MACE-MPA-0 (machine-learned potential) predicts that CrRb3Te4 in I-43m has a volume of 43.9 Å³/atom. PBEsol gives K5H4F in R-3m a volume of 21.1 Å³/atom. SevenNet-l3i5 (machine-learned potential) predicts that CoVBaP2 in I-4m2 has a volume of 19.4 Å³/atom. r2SCAN gives Ga7NP3As3 in R3m a volume of 20.0 Å³/atom. PBEsol gives Hf5Se3S in Cm a volume of 20.2 Å³/atom. r2SCAN predicts that Ru4WTi5 in P4/mmm (at 8 GPa) has a volume of 14.3 Å³/atom. SevenNet-l3i5 (machine-learned potential) predicts that Ca2CuWO6 in C2/m has a volume of 12.6 Å³/atom. r²SCAN+D3(BJ)-ATM gives Al2Pd in Fm-3m (at 4 GPa) a volume of 16.5 Å³/atom. r²SCAN50 predicts that HfSiC2 in Pmc21 has a volume of 12.4 Å³/atom. PET-OMAD-S+D3(BJ) (machine-learned potential) predicts that CuInTe2 in I-42d has a volume of 28.6 Å³/atom. In experiments on CuInTe2 (I-42d), the volume is 29.33 Å³/atom (diffraction). PBEsol gives PtPdRb2O4 in P1 (remark: doubtful: it relaxed to a cell whose proportions differ from the given one's by over 8%) a volume of 21.4 Å³/atom. PET-OMAD-S (machine-learned potential) predicts that CdZn4S3Te2 in Imm2 has a volume of 23.6 Å³/atom. MACE-MPA-0 (machine-learned potential) predicts that SrPbHgO2Cl2 in Cm has a volume of 23.1 Å³/atom. r2SCAN gives Co6SiGe3 in Cm (-1.2% uniaxial strain along [001]) a volume of 12.1 Å³/atom. r2SCAN predicts that Al3Co4Nb in I4/mmm (-2% biaxial strain in the (001) plane) has a volume of 12.1 Å³/atom. PBEsol gives Co6W7 in R-3m (-2.4% biaxial strain in the (10-10) plane) a volume of 12.5 Å³/atom.